Q: What does r²SCAN give for B4N4Ti5W3 in Pmm2, #25?
A: The bulk elastic modulus is 305 GPa.

Q: What does r²SCAN give for Li3O4Os in C2/c, #15?
A: The maximum local moment m_max is 1.22 μB, the magnetization is 0.00 T and the energy of the lowest non-ferromagnetic order relative to the ferromagnetic state is -36 meV per magnetic atom.

Task: estimate the r²SCAN result for IKO6Ra2 in C2/m, #12.
Answer: theoretical density 7.09 g cm⁻³, energy above the lowest-energy combination of other phases -64 meV/atom and cohesive energy Ec 4.11 eV/atom

Task: estimate the an optimally tuned hybrid result for MgF2·5H2O in P-1.
Answer: calculated bandgap 10.6 eV

Q: What does G₀W₀@r2SCAN, before the exciton give for LiLuO6Si2 in C2/c, #15?
A: The calculated QP gap Eg (G₀W₀, no e–h interaction) is 8.39 eV.

Q: What does HSE06 give for PdBrF in P3m1?
A: The calculated direct band gap is 2.58 eV.

Q: What does PBE give for YAuSi in P63mc?
A: The theoretical density is 8.37 g cm⁻³, the energy above the lowest-energy combination of other phases is -71 meV/atom, the cohesive energy Ec is 4.78 eV/atom and the electronic DOS g(EF) is 0.45 per eV per atom.

Task: estimate the r2SCAN+U result for F4MgMn2Se in P-4m2, #115.
Answer: theoretical density 3.62 g cm⁻³ and energy above the lowest-energy combination of other phases 63 meV/atom

Q: What does HSE06 give for Ba2CoSbO6 in P4mm?
A: The maximum local moment m_max is 2.88 μB, the magnetization is 0.00 T and the energy of the lowest non-ferromagnetic order relative to the ferromagnetic state is -91 meV per magnetic atom.

Task: estimate the r2SCAN+U+rVV10 result for BrCl3CsMn in R3, #146.
Answer: theoretical density 3.39 g cm⁻³ and energy above the lowest-energy combination of other phases 98 meV/atom

Task: estimate the r²SCAN result for molybdenum diboride in P63/mmc, #194 (ISPIN = 1).
Answer: theoretical density 6.84 g cm⁻³, cohesive energy Ec 6.35 eV/atom and electronic DOS g(EF) 0.17 per eV per atom
When MoB2 (hexagonal, P6/mmm) is measured, the cohesive energy is 6.55 eV per atom (atomization energy from thermochemical data at 298 K). When MoB2 (phase not stated) is measured, the density is 7.988 g/cm³ (X-ray density).

Q: What does HSE06 give for RhTaO4 in I41md?
A: The calculated bandgap is 2.7 eV.

Task: estimate the r²SCAN result for Be4CePt4 in P42/nmc, #137 (remark: the magnetic order is undecided).
Answer: magnetic moment 0.0 μB/atom

Task: estimate the HSE06 result for CaNa2Sb2 in P42/mnm, #136.
Answer: calculated bandgap 0.2 eV

Task: estimate the r²SCAN result for MnO6Te2Tl2 in R-3m, #166.
Answer: maximum local moment m_max 4.24 μB, magnetization 0.00 T and energy of the lowest non-ferromagnetic order relative to the ferromagnetic state -10 meV per magnetic atom

Task: estimate the PBE result for BeCs2S4Ti in Fddd, #70.
Answer: magnetic moment 0.0 μB/atom

Task: estimate the r²SCAN result for Sc2Zr3Co13 in P3m1.
Answer: maximum local moment m_max 1.93 μB, magnetization 0.77 T, magnitude of the spin polarization at the Fermi level 47 % and energy of the lowest non-ferromagnetic order relative to the ferromagnetic state 14 meV per magnetic atom

Q: What does r²SCAN give for Cs4MoO4(O2) in C2?
A: The calculated bandgap is 1.7 eV.

Task: estimate the r²SCAN result for NiAs-type rhodium monotelluride.
Answer: mean atomic volume 20 A^3/atom
As measured, it has a volume of 19.51 Å³/atom (diffraction).

Q: What does PBE give for Co2Sb2ScTa in I-42d, #122?
A: The magnetic moment is 0.0 μB/atom.

Task: estimate the r²SCAN result for LaCoO3 in P-1.
Answer: theoretical density 7.18 g cm⁻³ and cohesive energy Ec 5.99 eV/atom
Experimentally, LaCoO3 (R-3c) has a density of 7280 kg/m³ (298 K, from lattice constants).

Task: estimate the r²SCAN result for RbNa(N3)2 in I4/mcm.
Answer: mean atomic volume 18 A^3/atom

Task: estimate the PBE result for K5AuAs2 in P63/mmc.
Answer: formation energy from the elements -0.5 eV/atom

Q: What does HSE06 give for Cl13Cu2Ge2Rb3 in Pmm2, #25?
A: The calculated direct band gap is 0.76 eV.